Computed values

crystal	space group	system	method	remark	result	experimental value
ScGeBiTe4	R3m, No. 160	-	DFT (LDA)	-	softest optical mode frequency at q = 0 (negative if unstable) 33.21 cm-1	-
ferroelectric LiNbO3	R3c	(11-20) surface, 5.2 Å film	DFT-PBEsol	-	ionization energy 6.8 eV	-
Al2Cu	P-3m1	Au substituting for Cu, under +2% of biaxial strain in the (0001) plane ({111} on the underlying cubic axes), 1 in 9	DFT-r2SCAN	doubtful: it includes the strain energy of another functional's geometry	ΔE_sub -0.5 eV	-
GaAlO3	Cm	Pb substituting for Ga (6-fold site), 1 in 6	PBE0	-	computed largest energy gap near the Fermi level 1.933 eV; computed electronic gap between occupied and empty levels 1.548 eV; net spin magnetisation per cell 1 μ_B; maximum local spin moment 0.164 μ_B	GaAlO3 (alloy, R-3c): band gap = 6.45 eV (film, XPS energy-loss onset)
Ti2TaNbC4	Cm, No. 8	-	DFT (LDA)	-	density of states within about 0.4 eV of the Fermi energy 0.308 states/eV per atom	-
Sr2CN2Cl2 (100) surface	C2/m, No. 12	slab thickness = 9.5 Å	DFT-PBEsol	-	conduction band minimum below the vacuum level 1.2 eV	-
CoNiCu2Al6 (11-20) surface	P3m1, No. 156	slab thickness = 6.1 Å	DFT (LDA)	doubtful	density of states within about 0.2 eV of the Fermi energy 0.478 states/eV per atom	-
MgCuAl2	Cmcm	neutral Cu vacancy, 32-atom cell, from the pure elements	DFT-r2SCAN	-	ΔEf 1.4 eV	-
trigonal kalsilite (KAlSiO4)	-	substitutional Ba impurity at the K site (BaK), 25% Ba doping	DFT-PBEsol	doubtful	net spin magnetisation per cell 0.440 μ_B; maximum local spin moment 0.039 μ_B	-
tetragonal PbTiO3	P4mm, No. 99	substitutional Ga impurity at the Pb site (GaPb), 1 of 6 replaced	DFT-PBE	-	computed largest energy gap near the Fermi level 1.168 eV; computed electronic gap between occupied and empty levels 0.495 eV	-
MgIn3	I4/mmm	Cd substituting for In (site 1 of 2), 1 in 27	DFT (LDA)	-	density of states within about 0.4 eV of the Fermi energy 0.449 states/eV per atom	-
cubic CdS	F-43m, No. 216	-	PBE+D4	-	ν_VRH 0.373; aggregate compressional wave velocity VP 4.104 km/s; polycrystalline shear wave velocity 1.849 km/s; θD from elastic constants 210.7 K	CdS (P63mc): Debye temperature = 219 K; CdS (hexagonal, P63mc): Poisson's ratio = 0.38 (polycrystal, 293 K); CdS (wurtzite, P63mc): longitudinal speed of sound = 4.24 km/s, transverse speed of sound = 1.84 km/s
ZnCdSeTe	Cm	-	Stillinger-Weber (force field)	-	cell volume per atom 28 Å^3/atom	-
hexagonal FeGe	P6/mmm	(10-10) surface, 11.5 Å film	DFT-PBE	-	net spin moment 0.8 μ_B/atom	-
AlBN2 (010) surface	Cm, No. 8	slab thickness = 6.7 Å	HSE06@PBE	-	computed Eg (direct) 3.376 eV	-
AgSbTe2 (11-20) surface	R-3m, No. 166	slab thickness = 8.6 Å	DFT-PBEsol	-	mean nearest-neighbour (NN) spacing 2.822 Å; film thickness (nucleus to nucleus) 6.456 Å; closest atom–atom distance 2.792 Å	-
TiNiSi2 (100) surface	Pmn21, No. 31	slab thickness = 7.6 Å	DFT-PBEsol	-	density of states within about 0.2 eV of the Fermi energy 0.471 states/eV per atom	-
LiGaS2	Pna21	(010) surface, 11.8 Å film	DFT (LDA)	-	conduction band minimum below the vacuum level 3.8 eV	-
wurtzite MgTe	-	neutral Te-site vacancy (VTe), periodic cell with 36 atoms	DFT-HSE06	-	computed largest energy gap near the Fermi level 1.990 eV; computed electronic gap between occupied and empty levels 1.990 eV	undoped MgTe (β, wurtzite, P63mc): band gap = 3.49 eV (direct)
In2AlAsSb2	P3m1, No. 156	substitutional Zn impurity at the In site (ZnIn) (next to 1 As and 3 Sb), 1 of 8 replaced	DFT-PBE	-	ΔE_sub 0.2 eV	-
HgZnTe2	P3m1, No. 156	neutral antisite Hg on the Te sublattice (HgTe) (next to 3 Hg and 1 Zn), periodic cell with 36 atoms	DFT-PBEsol	-	average nearest-neighbor outward relaxation at the defect site -0.059 Å; largest displacement magnitude among host-lattice atoms 1.083 Å	-
IrTe2	C2/m, No. 12	-	PET-MAD-S 1.6 (machine-learned potential)	-	cell volume per atom 24 Å^3/atom	IrTe2 (C2): volume = 23.77 Å³/atom (100 K, diffraction)
MgZnSSe (11-20) surface	P3m1, No. 156	slab thickness = 10.1 Å	SCAN	-	conduction band minimum below the vacuum level 3.4 eV	-
Ca2NH	P-3m1	(11-20) surface, 5.3 Å film	DFT-HSE06	-	ionization energy 2.9 eV	-
Si (111) surface	-	H-passivated thin film, t = 9.4 Å	DFT-PBEsol	-	computed Eg (direct) 1.749 eV	bulk Si (Fd-3m): smallest direct gap = 3.4 eV (300 K)
orthorhombic CsPbBr3 (010) surface	Pnma, No. 62	slab thickness = 9.1 Å	PBE+D3(BJ)	-	ionization energy 5.8 eV	CsPbBr3 (orthorhombic perovskite, Pnma): ionisation energy = 5.61 eV (film, UPS)
CoNi2Cu	Pmm2, No. 25	-	DFT-PBEsol	without LO-TO splitting	top zone-centre optical mode 290 cm-1	-
MgZnO2	R-3m, No. 166	-	DFT-PBE	-	computed Eg (direct) 2.716 eV	MgZnO2 (alloy, P63mc): band gap = 4.5 eV (film)
MgZn2O3	P3m1, No. 156	neutral interstitial Li atom (Li(i)), 48-atom supercell, referenced to the pure elements	MACE-MPA-0 (machine-learned potential)	-	ΔEf 0.0 eV	-
Sn3Ge2SiN8	Pm	V substituting for Sn (site 1 of 3), 16.7% V	DFT-r2SCAN	-	net spin magnetisation per cell 1 μ_B; maximum local spin moment 0.954 μ_B	-
WMoSe2Te2	P3m1	neutral Te-on-Se antisite (next to 3 W), 24-atom cell	HSE06@PBE	-	computed largest energy gap near the Fermi level 1.095 eV; computed electronic gap between occupied and empty levels 1.095 eV	-
Sn2GeSe6	-	neutral Sn-site vacancy (VSn) in a sheet, periodic cell with 27 atoms	PBE+D3(BJ)	doubtful	ionization energy 5.4 eV	-